Computed values

| Formula | Symmetry | Case | lab value | Functional | Remark | Result |
|---|---|---|---|---|---|---|
| Co₃Zn₂O₈ | P6₃mc, #186 | Cu_Zn center (4-fold site), 1 in 4 | - | WC | doubtful: it includes the strain energy of another functional's geometry | ΔE_sub 2.0 eV |
| BaGaAu₄ | P6/mmm, #191 | - | - | r2SCAN | doubtful: the cell and its end members may not have kept one structure | formation energy referenced to the P6/mmm phases of BaGa₅ and BaAu₅ -42.44 meV atom⁻¹ |
| CdMgZn₂O₄ | Amm2, #38 | - | - | LDA | - | ΔE_f -1.9 eV per atom |
| calcite-type MnCO₃ | - | Cu_Mn center, 1 in 8 | - | PBEsol | - | total magnetic moment per cell 4 Bohr magnetons; maximum local spin moment 4.442 Bohr magnetons |
| graphite (C) | P6₃/mmc, #194 | - | a = 2.456, c = 6.706 Å (graphite) | rVV10 | - | lattice parameter a 2.470 Å; lattice parameter c 6.735 Å |
| In₂GaP₂As | Imm2, #44 | (010) slab, 12.2 Å film | - | PBE | - | conduction band minimum below the vacuum level 3.9 eV |
| Bi₂BrI₅ | Cm, #8 | atomically thin sheet, 4 layers | - | HSE06 | - | calculated VBM–CBM gap 2.8 eV |
| PdNiGe₂ | Pmn2₁, #31 | (100) slab, 7.0 Å film | - | r2SCAN | - | surface energy γ 1.4 J m-2 |
| SnSi | P1 | - | - | MACE-MPA-0 (machine-learned potential) | doubtful | mixing energy relative to Si and Sn in the R3̄ structure 143.2 meV atom⁻¹ |
| CrSiTe₃ | R3̄, #148 | - | a = 6.76, c = 20.67 Å (rhombohedral layered, hexagonal setting, X-ray diffraction) | rev-vdW-DF2 | - | lattice parameter a 6.814 Å; lattice parameter c 20.41 Å |
| tetragonal SrTiO₃ | - | - | SrTiO3 (Pm-3m): refractive index = 2.49 (average index, visible); SrTiO3 (perovskite, Pm-3m): electronic permittivity = 5.2; SrTiO3 (phase not stated): size of the birefringence = 0.001 (single crystal, 99% 18O-substituted, ferroelectric, approximate low-temperature maximum, zero field, rotating analyzer) | r2SCAN | - | mean electronic dielectric constant ε_∞ 5.648; directionally averaged long-wavelength refractive index 2.377; refractive index difference n_e − n_o 0.003 |
| SrPb | Cmcm | - | - | PW91 | - | calculated VBM–CBM gap 0.0 eV |
| BaCdPF | P4/nmm, #129 | (100) slab, 13.1 Å film | - | HSE06 | - | calculated VBM–CBM gap 1.8 eV |
| ZnTe | F-43m | (110) surface, 17.5 Å film | ionisation energy = 5.75 eV ((110) face) | PBEsol | - | IP 5.2 eV |
| Ag3In2BiO6 | C2/m | (010) surface, 15.3 Å film | - | HSEsol | - | IP 5.6 eV |
| MoAs | P6₃/mmc, #194 | - | - | LDA | - | density of states within about 0.4 eV of the Fermi energy 0.505 states/eV per atom |
| AgBiSCl₂ | Cmcm, #63 | (100) slab, 4.0 Å film | - | PBEsol | - | calculated VBM–CBM gap 2.0 eV |
| Sc₂PBr₃ | P4/mmm, #123 | Se_P center, 1 in 4 | - | PET-OMAD-S (machine-learned potential) | - | ΔE_sub -1.7 eV |
| CaGeSi | R3m, #160 | (112̄0) slab, 7.8 Å film | - | PBE+D3(BJ) | - | calculated VBM–CBM gap 0.0 eV |
| ZnCdO₂ | P4/mmm, #123 | - | - | optB88-vdW | - | calculated VBM–CBM gap 0.0 eV |
| Fe | - | film with its surfaces parallel to the (111) planes, about 12 Å thick, with Mo for the outermost Fe | - | PBE | doubtful | electron work function 3.6 eV |
| TaVC | P3m1 | (11-20) surface, 6.0 Å film | - | PBEsol | - | nearest-neighbor distance averaged over all atoms 2.011 Å; slab thickness between the outermost nuclei 4.459 Å; smallest interatomic separation 1.922 Å |
| InGaAl₂N₄ | Pm, #6 | Ge_Al center (site 2 of 2), 1 in 8 | - | RPBE | doubtful: it includes the strain energy of another functional's geometry | ΔE_sub 3.9 eV |
| SnBiSbSe4 | - | Ge substituting for Bi in a sheet, 1 in 4 | - | MACE-MPA-0 (machine-learned potential) | - | ΔE_sub 0.4 eV |
| ZrMo₂ | I4₁/amd, #141 | Hf_Zr center, under -0.8% of biaxial strain in the (001) plane, 1 in 8 | - | PBEsol | - | ΔE_sub -0.1 eV |
| MgZnGe₂O₆ | R3, #146 | - | - | PBEsol | - | mean electronic dielectric constant ε_∞ 4.000; directionally averaged long-wavelength refractive index 2.000; refractive index difference n_e − n_o -0.064 |
| HfZrSi₂ | Pmc2₁, #26 | W_Hf center, 25% W | - | PBE | - | density of states within about 0.4 eV of the Fermi energy 0.378 states/eV per atom |
| CdMnSeTe | R3m, #160 | (112̄0) slab, 4.4 Å film | - | PBE | not the ground state | IP 4.7 eV |
| GaAl₅AsP₅ | Pmm2, #25 | Al_P⁰ center (next to 2 Al and 2 Ga), 24-atom cell, from the pure elements | - | PBE+D3(BJ) | doubtful: it includes the strain energy of another functional's geometry | E_f 3.6 eV |
| WMoS₂Se₂ | Pm, #6 | atomically thin sheet, 2 layers | - | r2SCAN+rVV10 | doubtful | IP 6.0 eV |
| C15 ZrV₂ | - | Hf_Zr center, 1 in 8 | - | SevenNet-l3i5 (machine-learned potential) | - | ΔE_sub -0.1 eV |
| Y2ScInN4 | Cm | - | - | PBE | - | lattice parameter a 11.15 Å; lattice parameter b 3.379 Å; lattice parameter c 5.839 Å; mass density 6.021 g/cm3; nearest-neighbor distance averaged over all atoms 2.320 Å; average distance between In and its 6 nearest neighbours 2.426 Å |